Simulation summary

1. AgMgO$_4$V (R$\bar{3}$): r²SCAN net magnetization 0.00 Bohr magnetons per atom
2. Mg2GeO4 (Fd-3m): G₀W₀@r2SCAN, before the exciton calculated fundamental gap from G0W0 without electron–hole interaction 6.57 eV
3. AuGeLu (P6$_3$mc): r²SCAN mass density 12.35 g/cm^3, energy relative to competing phases -66 meV atom⁻¹, cohesive energy of the solid 4.70 eV per atom, density of states at the Fermi energy 0.11 per eV per atom
4. Ag2SnGeSe4 (I222): r2SCAN+rVV10 V/N 24.5 Å^3/atom
5. GeLiP (P6$_3$mc): rev-vdW-DF2 enthalpy of formation -0.34 eV per atom
6. GaH$_6$LiMg (C2): PBEsol net magnetization 0.00 Bohr magnetons per atom
7. LaRh2P2 (P4/nmm): r²SCAN mass density 7.96 g/cm^3, energy relative to competing phases 2 meV atom⁻¹, cohesive energy of the solid 5.55 eV per atom, density of states at the Fermi energy 0.51 per eV per atom
8. H$_6$Na$_2$Pt (I4/mmm): r²SCAN mass density 3.63 g/cm^3, cohesive energy of the solid 2.80 eV per atom
9. Bi2CdS4 (C2/m): r2SCAN+rVV10 calculated energy band gap 1.62 eV
10. BaZn2(PO4)2 (C2), no spin: r²SCAN V/N 14.3 Å^3/atom; vs expt.: BaZn2(PO4)2 (P21/c): volume 14.78 Å³/atom (diffraction)
11. thallium fluoride-I (P4/nmm): optB86b-vdW enthalpy of formation -1.77 eV per atom; vs expt.: TlF (Pbcm): formation enthalpy -1.68 eV/atom (298 K)
12. AgAs$_3$CrK$_4$ (P2$_1$/m): r²SCAN enthalpy of formation -0.47 eV per atom